{"compound": "ordered Hf0.5Zr0.5O2", "space_group": "P-4m2", "system": "16 GPa", "method": "GGA-PBEsol", "volume strain εV [%]": -6.617}
{"compound": "Ga6P5As", "space_group": "Cm", "method": "MACE-MPA-0 (machine-learned potential)", "atomic volume [Å^3/atom]": 21.1}
{"compound": "α-AuO2F6", "method": "r²SCAN+rVV10", "remark": "doubtful: the average over energy may be far from the value at the Fermi level itself, and can even change the other way", "density of states N(E) averaged over approximately EF ± 0.2 eV [states/eV per atom]": 0.712}
{"compound": "GaSe", "system": "sheet", "method": "rSCAN", "E_vac − E_VBM [eV]": 6.08}
{"compound": "ordered Ge0.5Si5.5C", "space_group": "R3m", "system": "(0001) plane strained biaxially by -1.2%", "method": "GGA-PBEsol", "lattice strain perpendicular to the (0001) planes [%]": 0.603}
{"compound": "delta-TiN", "method": "BLYP", "density of states N(E) averaged over approximately EF ± 0.2 eV [states/eV per atom]": 0.458, "average Fermi velocity [10⁵ m/s]": 6.550}
{"compound": "RuCo3NiSi10", "space_group": "Imm2", "system": "+3% biaxial strain in the (001) plane, other dimensions held", "method": "r²SCAN", "density of states N(E) averaged over approximately EF ± 0.4 eV [states/eV per atom]": 0.373, "average in-plane stress (tensile positive) [GPa]": 11.09}
{"compound": "wurtzite InP", "space_group": "P63mc", "method": "GGA-PBE", "E_f [eV per atom]": -0.25, "measured": "InP (F-43m): formation enthalpy -70.2 kJ/mol (298 K, tin solution calorimetry)"}
{"compound": "ordered Sn0.1Si0.9", "space_group": "I-4", "method": "GFN1-xTB (tight binding)", "minimum optical phonon frequency ω_min at the Γ point (imaginary modes negative) [1/cm]": 98.92}
{"compound": "InGaSe2", "space_group": "P-6m2", "system": "+0.8% biaxial strain in the (0001) plane", "method": "r²SCAN+D3(BJ)", "atomic volume [Å^3/atom]": 27.3}
{"compound": "TlAuNSb", "space_group": "R3m", "system": "3 GPa", "method": "GGA-PBE", "atomic volume [Å^3/atom]": 22.3}
{"compound": "Ti3HfCN3", "space_group": "Amm2", "method": "PET-OMat-S (machine-learned potential)", "minimum optical phonon frequency ω_min at the Γ point (imaginary modes negative) [1/cm]": 129.4}
{"compound": "IrNiSi2", "space_group": "Pmm2", "system": "(001) plane strained biaxially by -1%", "method": "GGA-PBEsol", "density of states N(E) averaged over approximately EF ± 0.2 eV [states/eV per atom]": 0.280, "average Fermi velocity [10⁵ m/s]": 5.473, "strain energy [meV per atom]": 2.724, "average in-plane stress (tensile positive) [GPa]": -3.634}
{"compound": "t-ZrO2", "system": "-1.6% uniaxial strain parallel to [100]", "method": "GGA-PBEsol", "calculated energy gap [eV]": 3.98, "measured": "unstrained ZrO2 (tetragonal, P42/nmc): band gap 5.8 eV"}
{"compound": "Mn2SeTe", "space_group": "Cm", "system": "+2% biaxial strain in the (010) plane, other dimensions held", "method": "GGA-PBEsol", "nearest-neighbor distance averaged over all atoms [Å]": 2.531, "minimum distance from Te to its nearest neighbors [Å]": 2.665, "maximum distance from Te to its first-shell neighbors [Å]": 2.703}
{"compound": "MnP-type VAs", "space_group": "Pnma", "method": "GGA-PBE", "density of states N(E) averaged over approximately EF ± 0.2 eV [states/eV per atom]": 0.606}